Simulation summary

With N12, we obtain for CoNi6Cu (P4/mmm) a density of states within about 0.4 eV of the Fermi energy of 1.323 states/eV per atom, a spin polarization around the Fermi energy of -59.10 % and a largest single-site spin moment (m_max) of 1.634 μ_B. Calculations on Hf substituting for Zr in ZrTiMo2Si4 (Pmm2) (1 in 4) with r2SCAN yield a ΔE_sub of 0.0 eV. Calculations on Ni3Fe5 (#65) with PET-OMat-S (machine-learned potential) yield a shear modulus (VRH average) of 49.79 GPa, an aggregate Young's modulus Y (VRH) of 133.9 GPa, a maximum zone-centre phonon frequency ω_max of the modelled cell of 296.0 cm⁻¹, a Poisson's ratio (Voigt–Reuss–Hill average) of 0.345, a polycrystalline P-wave velocity of 5.028 km/s and a polycrystalline shear wave velocity of 2.448 km/s. Calculations on a (001)-oriented CrAl4 surface (#87) (10.3 Å thick layer) with LDA (remark: doubtful) yield a density of states within about 0.2 eV of the Fermi energy of 0.601 states/eV per atom, a spin polarization around the Fermi energy of 2.12 % and a largest single-site spin moment (m_max) of 2.417 μ_B. With HSE06+D3(BJ), we obtain for a 2D sheet of AuGaBrI3 (#1) (1 monolayer) a calculated band gap Eg of 3.4 eV. Calculations on Li incorporated on the Ni sublattice in MnFePtNi (#44) (1 of 8 replaced) with PBEsol yield an a of 3.620 Å, a lattice constant b of 3.666 Å, a unit-cell parameter c of 7.298 Å, an average of the 12 shortest interatomic distances from the doping site of 2.604 Å and an atomic volume change ΔΩ/Ω0 of 0.268 %. With r2SCAN, we obtain for B incorporated on the Si sublattice in Ag2ZnSiTe4 (#121) (1 of 5 replaced) an a of 6.019 Å, a unit-cell parameter c of 12.95 Å, an average of the 4 shortest interatomic distances from the doping site of 2.309 Å and an atomic volume change ΔΩ/Ω0 of -2.096 %. Calculations on Zr3Ta3Ir2 (#155) with PET-OMat-S (machine-learned potential) yield a heat of formation of -0.4 eV per atom. With HISS, we obtain for Fe incorporated on the Zn sublattice in anti-bixbyite zinc nitride (1 of 24 replaced) a calculated largest energy gap near the Fermi level of 1.644 eV, a calculated HOMO-LUMO gap of 1.644 eV, a total spin magnetic moment of the cell of 4 μ_B and a largest single-site spin moment (m_max) of 3.357 μ_B. Measurements on Zn3N2 (Ia-3) find an optical gap of 1.28 eV (film, optical transmission). With PBEsol, we obtain for the (110) surface of RuB (I41md) (9.0 Å film) an E_surf of 3.1 J m⁻². Calculations on a neutral F interstitial defect in ordered In0.75Ga0.25As (#160) (relative to the pure elements, supercell of 48 atoms) with PBEsol yield a defect formation enthalpy ΔHf of -2.3 eV. With PET-OMAD-S (machine-learned potential), we obtain for a (100)-oriented MgLu2Ge2 surface (#127) (14.1 Å thick layer) an E_surf of 1.3 J m⁻². Calculations on RhPt8Al2 (C2/m) with PBEsol yield a lowest zone-center optical phonon frequency (negative if imaginary) of 70.31 cm⁻¹. Calculations on a (11-20)-oriented Zr2B surface (#160) (6.3 Å thick layer) with r2SCAN (remark: doubtful: the cells may differ in a second way, such as a distortion that only some of them made, so their differences needn't come from the stated change) yield a work function φ of 3.2 eV. With PBEsol, we obtain for a (110)-oriented Ba5Sr4Mg surface (#123) (6.1 Å thick layer) a density of states within about 0.2 eV of the Fermi energy of 1.239 states/eV per atom. Calculations on a neutral Ir-on-Te antisite (site 2 of 2) in La8Ir3Te4Se (#166) (32-atom supercell) with r2SCAN yield a density of states within about 0.4 eV of the Fermi energy of 0.700 states/eV per atom. Calculations on a (100)-oriented Zr2Co2Sn surface (#127) (10.6 Å thick layer) with PET-OMat-S (machine-learned potential) yield an E_surf of 1.5 J m⁻². Calculations on Au incorporated on the Zn sublattice (site 3 of 5) in Ba2AgZn7 (#115) (1 of 28 replaced) with PBEsol yield a ΔE_sub of -0.7 eV. With r2SCAN, we obtain for RuRhPt2Al4 (#99) a heat of formation of -1.0 eV per atom. With r2SCAN, we obtain for Ge incorporated on the In sublattice (site 4 of 4) in In4Au3SnBi (#156) (1 of 16 replaced) a ΔE_sub of 0.8 eV. With r2SCAN, we obtain for Hg2ZnO3 (#36) an a of 10.63 Å, a lattice constant b of 6.261 Å, a unit-cell parameter c of 5.544 Å, a crystal density of 9.263 g/cc, an average nearest-neighbor distance ⟨dNN⟩ of 2.046 Å and a minimum atomic pair distance r_min of 1.949 Å. With r2SCAN, we obtain for Al4PAsSb2 (I-4) an a of 5.883 Å and a unit-cell parameter c of 11.68 Å. Calculations on V5Mo3 (#123) with MACE-MPA-0 (machine-learned potential) yield a C44 of 29.68 GPa, a Poisson's ratio (Voigt–Reuss–Hill average) of 0.398, a polycrystalline P-wave velocity of 6.253 km/s, a polycrystalline shear wave velocity of 2.579 km/s and a θD^el of 357.8 K. With PBEsol+U+SOC, we obtain for a (100)-oriented SmAu2Si2 surface (#139) (4.3 Å thick layer) a work function φ of 4.2 eV.